PET-OMat-S (machine-learned potential) run on NiFe [Pm-3m] finished: average volume per atom = 11.4 Å³/atom [lab value: NiFe (P4/mmm): volume 11.49 Å³/atom (diffraction)]
GGA-PBE run on tetragonal Hg2TiMnO6 (mercury titanium manganese oxide) [#123] finished: average volume per atom = 11.5 Å³/atom
GGA-PBEsol run on tetragonal KMgAs (potassium magnesium arsenide) [#129] finished: average volume per atom = 26.3 Å³/atom
GGA-PBEsol run on Pt2Pd3Ge2Sn3 [P3m1], at 2 GPa finished: average volume per atom = 19.4 Å³/atom
r²SCAN run on GeBi2S2Te2 [I-4m2], at 8 GPa finished: average volume per atom = 26.4 Å³/atom
rVV10 run on Au finished: average volume per atom = 18.7 Å³/atom [lab value: volume 16.96 Å³/atom (diffraction)]
MACE-MPA-0 (machine-learned potential) run on orthorhombic PbGa2O4 (lead gallium oxide) [#40] finished: average volume per atom = 15.9 Å³/atom [lab value: volume 15.07 Å³/atom (diffraction)]
GGA-PBEsol run on tetragonal Ca2BiTaO6 (calcium bismuth tantalum oxide) [#87] finished: average volume per atom = 14.0 Å³/atom
GGA-PBEsol run on tetragonal Co4NiSi10 (cobalt nickel silicide) [#87], biaxial ε_∥ = -0.75%, (001) plane finished: average volume per atom = 12.5 Å³/atom
GGA-PBE run on trigonal PdNiGe (palladium nickel germanide) [#156] finished: average volume per atom = 14.2 Å³/atom
SevenNet-l3i5 (machine-learned potential) run on monoclinic ordered Hf0.25Ti0.75Se2 [#8] finished: average volume per atom = 24.3 Å³/atom
PET-MAD-S 1.6+D3(BJ) (machine-learned potential) run on SnSiO4 [P2], -1% biaxial strain in the (001) plane finished: average volume per atom = 14.3 Å³/atom
GGA-PBE run on orthorhombic intermetallic TiMoAl4 [#22] finished: average volume per atom = 16.0 Å³/atom
PBE+D3(BJ) run on trigonal Hf3SnSe8 (hafnium tin selenide) [#164] finished: average volume per atom = 24.8 Å³/atom
LDA run on 3R-S2W [#160] finished: average volume per atom = 17.1 Å³/atom [lab value: volume 17.74 Å³/atom (diffraction)]
LDA run on trigonal Al6AsSb5 [#156] finished: average volume per atom = 27.7 Å³/atom
r²SCAN run on CrB-type BW finished: average volume per atom = 10.4 Å³/atom [lab value: BW (I41/amd): volume 10.27 Å³/atom (diffraction)]
PET-OMAD-S (machine-learned potential) run on cubic ordered Ta0.25Nb0.75 [#225], biaxial ε_∥ = +1%, (001) plane finished: average volume per atom = 17.7 Å³/atom
rSCAN run on orthorhombic CSi [#45] finished: average volume per atom = 10.0 Å³/atom [lab value: CSi (R3m): volume 10.33 Å³/atom (diffraction)]
SCAN run on Ni2In-type Co2Ge finished: average volume per atom = 11.0 Å³/atom
r²SCAN run on monoclinic HfNbN2 (hafnium niobium nitride) [#12] finished: average volume per atom = 11.1 Å³/atom
MACE-MPA-0 (machine-learned potential) run on cubic VRuSi (vanadium ruthenium silicide) [#216] finished: average volume per atom = 15.9 Å³/atom
GGA-PBE run on diamond (C), biaxial ε_∥ = +2.4%, (001) plane finished: average volume per atom = 6.1 Å³/atom [lab value: unstrained C (Fd-3m): volume 5.67 Å³/atom (303 K, diffraction)]
MACE-MPA-0 (machine-learned potential) run on ScGaAlN3 [Imm2] finished: average volume per atom = 10.0 Å³/atom